Computed values

Compound  Space group  System  Functional  Remark  Top optical phonon [cm⁻¹]  experimental value
MgBa2F6  I4/mmm, No. 139  -  DFT (r2SCAN)  without LO-TO splitting  552  -
Bi2RbCsS4  C2, No. 5  -  DFT (r2SCAN)  without LO-TO splitting  305  -
CsSbO2  C2/c, No. 15  -  DFT-PBEsol  without LO-TO splitting  610  -
Sn2Pb3S2Se3  R3m, No. 160  -  PET-OMat-S (machine-learned potential)  without LO-TO splitting  213  -
InAgAu2Sb  P3m1, No. 156  -  DFT-PBEsol  without LO-TO splitting  130  -
D019 Mn3Ge  -  (0001) in-plane biaxial strain of +2.4%  DFT (r2SCAN)  without LO-TO splitting  256  -
ZnMoN2  P63/mmc  +1.5% biaxial strain in the (10-10) plane  hybrid DFT (HSE06)  without LO-TO splitting  759  -
cadmium selenide  R3m, No. 160  cell parameters taken from CdS  DFT (r2SCAN)  without LO-TO splitting  234  -
Zn2Ca3P4  C2/m, No. 12  -  DFT-PBEsol  without LO-TO splitting  419  -
Al3InP2Sb2  Cm, No. 8  -  DFT-PBEsol  without LO-TO splitting  425  -
In3GaP2Sb2  Pmm2  -  DFT (r2SCAN)  without LO-TO splitting  305  -
AuLa2Ge  Amm2, No. 38  -  hybrid DFT (HSE06)  without LO-TO splitting  147  -
Al4GeO8  C2/m, No. 12  -  rigid-ion Morse (force field)  without LO-TO splitting  953  -
RuCuBi2O6  R3  at 2 GPa  DFT (r2SCAN)  not the ground state; without LO-TO splitting  595  -
Cu3CaB  P4mm, No. 99  cell parameters taken from CaPd3B  DFT-PBEsol  without LO-TO splitting  452  -
rock-salt strontium oxide  Fm-3m, No. 225  uniaxial strain ∥ [111]: -2.4%, transverse dimensions constant  DFT (r2SCAN)  without LO-TO splitting  229  unstrained SrO (Fm-3m): highest zone-centre phonon 224.2 cm⁻¹ (TO mode)
K2RbCsCl4  P2/m, No. 10  -  DFT (r2SCAN)  without LO-TO splitting  153  -
Cu2SrSiS4  I-42m, No. 121  (001) in-plane biaxial strain of +2.4%  hybrid DFT (HSE06)  without LO-TO splitting  522  -
diniobium carbide  P-3m1, No. 164  -  DFT-PBEsol  without LO-TO splitting  635  -
RuTeSe  Pmn21, No. 31  -  DFT (r2SCAN)  without LO-TO splitting  252  -
ZnCoRhTa  I-4m2, No. 119  external pressure of 20 GPa  PET-MAD-S 1.6 (machine-learned potential)  without LO-TO splitting  262  -
CaMgSe2  P4/mmm  -  optB88-vdW  without LO-TO splitting  235  -
BaBi2O4  R-3m  -  SevenNet-0+D3(BJ) (machine-learned potential)  without LO-TO splitting  657  -
Al2Ga5As4Sb3  R3m, No. 160  (10-10) in-plane biaxial strain of -0.5%  DFT (r2SCAN)  without LO-TO splitting  375  -